First-principles data

boron nitride (#42), under +5.4% shear between [001] and [010] / HSE06 / theoretical band gap 4.73 eV [lab value: unstrained BN (h-BN, P63/mmc): band gap 6.1 eV]
Ba2PtSe (#166) / GW (G0W0 from r2SCAN) / theoretical band gap 2.41 eV
HfTi2ZrN4 (#156) / r2SCAN / theoretical band gap 0.00 eV
In4GaN2Sb3 (#160) / r2SCAN+D3(BJ)+SOC / theoretical band gap 0.00 eV
spinel cadmium gallate (#227) / DSH / theoretical band gap 4.52 eV [lab value: band gap 3.5 eV (powder, diffuse reflectance)]
Cu2CdHfSe2Te2 (#42) / r2SCAN / theoretical band gap 0.94 eV
Zr6IrPd (#139), lattice fixed to that of Ti6IrPd / HSE12s / theoretical band gap 0.00 eV
In2NP (#156) / HSEsol / theoretical band gap 0.00 eV
silicon (#206), (001) in-plane biaxial strain of -3% / MN12-SX / theoretical band gap 0.21 eV [lab value: unstrained Si (Ia-3): band gap 0.03 eV (far-infrared transmission)]
Ga2Al5As5Sb2 (R3m) / RS-DDH / theoretical band gap 0.86 eV
Cu2GaAlSe2S2 (P1) / RS-DDH / theoretical band gap 2.09 eV
InGa3AlN5 (#160) / r2SCAN / theoretical band gap 1.15 eV
Na6In2As3P (Cm) / HSE06 / theoretical band gap 1.14 eV
IrPS (#198) / RS-DDH / theoretical band gap 2.31 eV
YCO (#12) / DD-RSH-CAM / theoretical band gap 5.15 eV
Ca2SbH (#129) / HSE12 / theoretical band gap 1.18 eV
HfSiC2 (#160) / HSE06 / theoretical band gap 2.04 eV
cubic cadmium sulfide (#216), -0.75% uniaxial deformation along [111] / AM05 / theoretical band gap 1.04 eV [lab value: unstrained CdS (sphalerite, F-43m): band gap 2.42 eV (298 K)]
SnPt2S4Se2 (#156), +3% uniaxial deformation along [1-100] / MVS / theoretical band gap 0.85 eV
In3YSb2Te6 (#8) / HSE06 / theoretical band gap 0.89 eV
ordered Cd0.25Zn0.75Se (#160), (11-20) in-plane biaxial strain of -1.2% / HSE06 / theoretical band gap 1.88 eV [lab value: Cd0.25Zn0.75Se (alloy, F-43m): band gap 2.46 eV (film, 15 K, photoluminescence)]
RbNa2SbSeS3 (#8) / DD-PBE0 / theoretical band gap 3.99 eV
FePtNi (#107), (110) in-plane biaxial strain of +2.4% / PBEsol+SOC / theoretical band gap 0.00 eV
ordered Zr0.5Hf0.5N (#187) / BLYP / theoretical band gap 0.00 eV
SrMgOTe (#186) / HISS / theoretical band gap 3.49 eV
HgBe4S5 (#119), -3% strain along the [110] axis, no transverse cell relaxation / HSE06 / theoretical band gap 3.08 eV
Zn4Sn3GeN8 (P1) / PBEsol / theoretical band gap 0.46 eV
SrPd2Al3 (#191) / HISS / theoretical band gap 0.00 eV
PtGe2 (Pnnm), +3.6% uniaxial strain along [001] / PBEsol / theoretical band gap 0.00 eV [lab value: unstrained PtGe2 (Pnnm): band gap 0 eV (metallic, no gap)]
YSc3Ag4 (#123) / r2SCAN / theoretical band gap 0.00 eV
SnCdS2 (#164) / TM / theoretical band gap 0.16 eV
GaGe3C3N (#6) / r2SCAN / theoretical band gap 2.29 eV